Li2O (Fm-3m), +2.4% uniaxial strain along [110] / MS-PBEl / computed smallest valence-to-conduction band gap at the same k-point 5.706 eV
Rb3TlCl4 (I4/mmm), ε_biax = -3% in the (100) plane / GGA-PBEsol / cell volume per atom 32 Å3/atom
RbCdYCl6 (P312) / PET-MAD-S 1.6 (machine-learned potential) / cell volume per atom 33 Å3/atom
SiGeN2O (P21) / r²SCAN / orientationally averaged electronic relative permittivity εr,∞ 3.484 / static refractive index n(0) averaged over directions 1.867
Cu4SnGeS6 (Cm), +3% biaxial strain in the (100) plane, other dimensions held / HSEsol / computed smallest valence-to-conduction band gap at the same k-point 0.386 eV
VFe2Ni (R-3m), on the lattice of MnFe2Ni / optB86b-vdW / electronic density of states near the Fermi level (within about 0.2 eV) 1.326 states/eV per atom / average Fermi velocity 2.344 10⁵ m/s / electron spin polarization in an energy window around EF -33.87 % / maximum atom-resolved spin moment 2.163 μB
VMo2N3 (R32) / GGA-PBEsol / polycrystalline longitudinal elastic wave velocity vl 8.986 km/s / transverse sound velocity vt of the polycrystalline aggregate 5.198 km/s / θD from elastic constants 813.4 K
Sr4SbTe2Cl (I4/mmm) / r2SCAN+D4 / cell volume per atom 36 Å3/atom
ScNbO4 (Cmc21) / AM05 / cell volume per atom 13 Å3/atom
VWIrCu (Pmmm) / PET-OMat-S (machine-learned potential) / lowest q = 0 optical phonon frequency ν_opt (minus sign if imaginary) 113.2 cm⁻¹
zircon-type YVO4 / HSE06+BSE / binding energy of the lowest Q = 0 exciton 1.337 eV / energy of the lowest optically active exciton 3.638 eV / index of refraction n at a wavelength of 589 nm accounting for electron-hole attraction 2.076 [expt.: refractive index 2.1 (tetragonal, single crystal, average index)]
Sc6WO12 (R-3) / r²SCAN / cell volume per atom 11 Å3/atom [expt.: volume 11.64 Å³/atom (diffraction)]
NbPt2 (Immm) / GGA-PBEsol (remark: without LO-TO splitting) / maximum zone-center phonon frequency (no LO-TO splitting) 199 cm⁻¹
Al4PAs3 (R3m), under an applied pressure of 4 GPa / r²SCAN / a-axis lattice constant 3.917 Å / lattice constant c 38.39 Å / ρ 3.552 g/cm^3 / mean nearest-neighbour distance 2.386 Å / shortest bond length from P to its first coordination sphere 2.339 Å / longest P bond length in the first coordination shell 2.375 Å
ZnGeO3 (Amm2), +2.4% uniaxial strain along [010], other dimensions held / r2SCANh / computed smallest valence-to-conduction band gap at the same k-point 2.957 eV
HfTiPd2W2 (Imm2), +2.25% uniaxial deformation along [010] / GGA-PBEsol (remark: without LO-TO splitting) / maximum zone-center phonon frequency (no LO-TO splitting) 284 cm⁻¹
Mg6GeO8 (Fm-3m), under an applied pressure of 12 GPa / r²SCAN / a-axis lattice constant 8.185 Å / ρ 4.197 g/cm^3 / mean nearest-neighbour distance 1.974 Å / shortest bond length from O to its first coordination sphere 1.892 Å / longest O bond length in the first coordination shell 2.052 Å / volume change -6.524 %
Hf2ZrS3Se3 (P3m1), at 1 GPa / HSE06+D3 (remark: without LO-TO splitting) / maximum zone-center phonon frequency (no LO-TO splitting) 341 cm⁻¹
MgTl2SiTe4 (I-42m), +1.5% uniaxial strain along [100] / PET-OMat-S (machine-learned potential) / elastic strain energy 0.494 meV per atom / applied uniaxial stress (σ > 0 for tension) 0.312 GPa
CuCl3 (C2/m), -3.6% strain along the [001] axis, no transverse cell relaxation / HSE06+D3(BJ) / total magnetic moment per atom 0.0 μB per atom
Ta2NbCN2 (Pm) / HSE / cell volume per atom 12 Å3/atom
Cu6MgAl (Fm-3m) / GGA-PBEsol / VRH Poisson's ratio 0.349 / polycrystalline longitudinal elastic wave velocity vl 5.152 km/s / transverse sound velocity vt of the polycrystalline aggregate 2.479 km/s / θD from elastic constants 359.1 K
SrO (P63/mmc), on the lattice of BaO / DD-PBE0 / computed smallest valence-to-conduction band gap at the same k-point 4.338 eV [expt.: SrO (Fm-3m): smallest direct gap 5.79 eV (at X, at an unstated temperature, by optical measurements, on a single crystal)]
In3AlAs2Sb2 (P3m1) / HSE / enthalpy of formation -0.3 eV per atom
Ca2AuCu (Fm-3m) / GGA-PBEsol (remark: without LO-TO splitting) / maximum zone-center phonon frequency (no LO-TO splitting) 212 cm⁻¹
BaYSe2F (P4/mmm) / GGA-PBEsol / enthalpy of formation -2.6 eV per atom
Fe2SnGe (Immm) / HSE (remark: doubtful: it relaxed to a cell whose proportions differ from the given one's by over 8%) / cell volume per atom 13 Å3/atom
Sr9PN5 (Cm) / GGA-PBEsol / computed Eg 0.4 eV
BaLa (Cmmm) / GGA-PBEsol / electronic density of states near the Fermi level (within about 0.2 eV) 1.806 states/eV per atom / average Fermi velocity 2.551 10⁵ m/s / direction-averaged Drude plasma frequency 3.690 eV / direction-averaged ρλ 13.82 10⁻¹⁶ Ω m²
wurtzite InN (P63mc), -3% biaxial strain in the (10-10) plane / PBE0 / computed smallest valence-to-conduction band gap at the same k-point 1.312 eV [expt.: unstrained InN (P63mc): band gap 0.7 eV (approximate)]
SnSi2Ge3 (P3m1) / GGA-PBEsol / lowest q = 0 optical phonon frequency ν_opt (minus sign if imaginary) 46.85 cm⁻¹
L12 Fe3Ga (Pm-3m), (001) in-plane biaxial strain of +2%, no out-of-plane cell relaxation / r²SCAN / lowest q = 0 optical phonon frequency ν_opt (minus sign if imaginary) 187.2 cm⁻¹